DFT results

## BaMgPd2Al2 in P-3m1
r²SCAN+SOC results
energy of formation: -0.7 eV/atom

## PtPdCd in C2/m
PET-OMat-S (machine-learned potential) results
remark: without LO-TO splitting
top optical phonon: 183 cm-1

## In2AlPSb2 in Cm, P = 2 GPa
r²SCAN results
computed band gap: 0.8 eV

## Zr3As in Pm-3n
PET-OMat-S (machine-learned potential) results
longitudinal speed of sound in a polycrystal: 4.537 km/s
transverse speed of sound in a polycrystal: 2.209 km/s
elastic Debye temperature: 270.2 K

## BeSeO4 in I-4
GGA-PBEsol results
shear modulus (Hill average): 25.74 GPa
Young's modulus (Hill average): 59.97 GPa
elastic constant C11: 68.29 GPa
elastic constant C12: -11.43 GPa
elastic constant C13: 25.36 GPa

## Ba2InSi3 in Cm
HSE06 results
computed band gap: 0.0 eV

## Sr2ZnAsBi in P21/m
PET-OMAD-S+D3(BJ) (machine-learned potential) results
bulk modulus: 32 GPa

## Mg2AgZnHg2 in C2/m
GGA-PBEsol results
density of states within about 0.4 eV of the Fermi level: 0.282 states/eV per atom
highest zone-centre vibration of the computed cell: 234.3 cm⁻¹

## BeMg3Se2Te2 in Pmm2
r²SCAN results
volume: 27 Å³/atom

## AgZn4 in C2/m
rVV10 results
volume: 16 Å³/atom

## beta-cristobalite SiO2 in I-42d
LDA results
volume: 15 Å³/atom
experimental value: SiO2 (P3221): volume = 12.56 Å³/atom (298 K, diffraction)

## SiC in P3m1
r²SCANh results
volume: 10 Å³/atom
experimental value: SiC (R3m): volume = 10.35 Å³/atom (diffraction)

## CuZn2GaTe4 in I-42m, -0.8% equibiaxial strain in (100)
r²SCAN results
remark: without LO-TO splitting
top optical phonon: 202 cm-1

## Sc2InN3 in P-3m1, P = 8 GPa
evGW0@PBEsol results
computed band gap: 2.3 eV

## Na2PbGeTe2Se2 in Fmm2
GGA-PBEsol results
shear modulus (Hill average): 7.78 GPa
Young's modulus (Hill average): 21.17 GPa
highest zone-centre vibration of the computed cell: 257.8 cm⁻¹
energy of mixing from Na2PbGeSe4 and Na2PbGeTe4 in the Cm structure: 2.569 meV/atom
Poisson's ratio (Hill average): 0.360
longitudinal speed of sound in a polycrystal: 2.509 km/s

## Ga2AlAs3 in P3m1, +2.4% equibiaxial strain in (0001)
r²SCAN results
lowest optical phonon at the zone centre (negative if imaginary): 40.79 cm⁻¹

## RhAl6Ge2 in P-62m
r²SCAN results
density of states within about 0.2 eV of the Fermi level: 0.177 states/eV per atom

## InGa3Al2P2As4 in P1
GGA-PBEsol results
mean electron mass: 0.08 m_e

## CsZnAs in P63/mmc
GGA-PBEsol results
lowest optical phonon at the zone centre (negative if imaginary): 41.83 cm⁻¹

## FeV in Pm-3m, -3% biaxial strain in the (001) plane, other dimensions held
HLE17 results
remark: doubtful: the run may have ended in a false, metastable or unconverged electronic or spin state
net moment: 0.6 μB/atom
experimental value: unstrained FeV (Pm-3m): net moment = 0.41 μB/atom (roughly)

## Zr2GaN in P63/mmc
PET-OMAD-S (machine-learned potential) results
elastic constant C44: 96.18 GPa
Poisson's ratio (Hill average): 0.256
longitudinal speed of sound in a polycrystal: 5.941 km/s
transverse speed of sound in a polycrystal: 3.403 km/s
elastic Debye temperature: 449.1 K

## Rb3Al2GaBi3H3 in R3, [1-100] axis strained uniaxially by +3%
HSE06 results
remark: doubtful: two programs disagree under PBEsol
shortest distance from H to its first shell of neighbours: 1.642 Å
longest distance from H to its first shell of neighbours: 1.653 Å

## CuBiW2O8 in P1, +1% equibiaxial strain in (001)
optB86b-vdW results
computed smallest direct gap: 1.364 eV
experimental value: unstrained CuBiW2O8 (P1): smallest direct gap = 1.91 eV (powder, UV-visible absorption)

## Ba2CuO3 in Immm, [001] axis strained uniaxially by -1%
PET-MAD-S 1.6 (machine-learned potential) results
energy relative to the unstrained cell: 0.587 meV/atom
uniaxial stress, positive in tension: -1.121 GPa

## ordered Mg0.5Zn0.5S0.75Te0.25 in Amm2, P = 4 GPa
GGA-PBEsol results
lowest optical phonon at the zone centre (negative if imaginary): 35.73 cm⁻¹

## In4P2BiSb in P-4m2
MS0 results
energy of formation: -0.1 eV/atom

## HfIr3 in Pm-3m
LDA results
volume: 15 Å³/atom
experimental value: volume = 15.13 Å³/atom (diffraction)

## Ti3Te in Pm-3n
PET-OMAD-S (machine-learned potential) results
longitudinal speed of sound in a polycrystal: 5.129 km/s
transverse speed of sound in a polycrystal: 2.574 km/s
elastic Debye temperature: 334.8 K

## Sb3Se2 in I4/mmm
HSE06 results
remark: doubtful: it includes the strain energy of another functional's geometry
energy of formation: 0.3 eV/atom

## NbMoCuAl5 in Pmm2
r²SCAN results
density: 5.383 g/cm³
mean distance to the nearest neighbour: 2.640 Å
lattice constant a: 3.684 Å
lattice constant b: 3.765 Å
lattice constant c: 8.612 Å
mean distance from the Cu site to its 12 nearest neighbours: 2.740 Å

## ZrRuPdGa in F-43m
GGA-PBEsol results
energy of formation: -0.6 eV/atom

## CdHgZnTe3 in Cm
Stillinger-Weber (force field) results
volume: 32 Å³/atom